Computed values

When PbZnS2 in P-4m2 is calculated with BLYP, the formation energy per atom is -0.60 eV/atom.
We ran r2SCAN meta-GGA on ordered W0.5Mo0.5Al5 in P312 and found that its unit-cell parameter a is 4.866 angstrom, its unit-cell parameter c is 8.829 angstrom, its ρ is 5.041 g/cc, its average nearest-neighbor distance ⟨dNN⟩ is 2.735 angstrom, its shortest W nearest-neighbour distance is 2.734 angstrom and its largest W–ligand distance in the first coordination shell is 2.809 angstrom.
In experiments on Ag (Fm-3m), the shear modulus is 29.5 GPa, the Young's modulus is 78 GPa, the C11 is 120 GPa (fcc, single crystal, 298 K), the C12 is 93 GPa (single crystal, 300 K), the C44 is 46.12 GPa (fcc, single crystal, 300 K) and the Poisson's ratio is 0.38 (fcc). When Ag in Fm-3m is calculated with EAM (force field), the Voigt–Reuss–Hill shear modulus is 29.87 GPa, the VRH-averaged elastic modulus E is 81.79 GPa, the elastic constant C11 is 124.8 GPa, the elastic constant C12 is 93.83 GPa, the elastic constant C44 is 46.28 GPa and the Hill-averaged Poisson ratio is 0.369.
Experimentally, unstrained Ta2O5 (Pmmm) has a volume of 12.73 Å³/atom (diffraction). When Ta2O5 in Cmmm (+1.6% uniaxial strain along [010]) is calculated with GGA-PBEsol, the volume is 13.9 Å3/atom.
When BC2P in P222_1 (-3.6% [100] uniaxial strain) is calculated with PBE0@PBE, the calculated band gap is 2.19 eV.
When ordered GaP0.375As0.375Sb0.25 in Pm (+1.8% shear, axes [001] and [010]) is calculated with r2SCAN meta-GGA, the average nearest-neighbor distance ⟨dNN⟩ is 2.422 angstrom, the shortest Sb nearest-neighbour distance is 2.562 angstrom and the largest Sb–ligand distance in the first coordination shell is 2.622 angstrom.
We ran GGA-PBEsol on LaNi2Si2 in I4/mmm and found that its volume is 15.9 Å3/atom.
We ran GGA-PBEsol on HfMoPt8 in P-1 and found that its volume is 15.3 Å3/atom.